HfZrSnSe6, two-dimensional (2D) nanosheet, under an in-plane biaxial strain of +4.5% by GGA-PBEsol => energy relative to the unstrained cell 36.18 meV/atom, mean in-plane stress, positive in tension 2.879 N/m
SnCdGe2N4 (space group Cm) by GGA-PBEsol => mean distance from the Cd site to its 3 nearest neighbours 2.341 Å
WS2 (space group P6_3/mmc), (0001) biaxial strain, ε = -1% by PBE0 => calculated band gap 2.1 eV; vs experimental value: unstrained WS2 (P63/mmc): band gap 1.4 eV (indirect, bulk)
willemite-II Si3N4, under 6 GPa by GGA-PBEsol => static dielectric constant 10; vs experimental value: Si3N4 (amorphous) at ambient pressure: static permittivity 7.2 (298 K)
GaAlPBi (space group Pmm2) by GGA-PBE => formation energy -0.1 eV/atom
Ca2Co2SiO7 (space group P-42_1m) by PBE+U => largest spin moment on one atom 2.950 μB
InAl3N4 (space group P3m1), +2% equibiaxial strain in (0001), other strain components zero by GGA-PBEsol => mean electron effective mass 0.25 m_e
wurtzite GaAs (space group P6_3mc), uniaxial strain ∥ [11-20]: -2.25%, transverse dimensions constant by DFT-LDA (remark: without LO-TO splitting) => highest zone-center phonon frequency 283 cm-1; vs experimental value: GaAs (P63mc): highest zone-centre phonon 267 cm⁻¹ (nanostructure, Raman scattering at room temperature)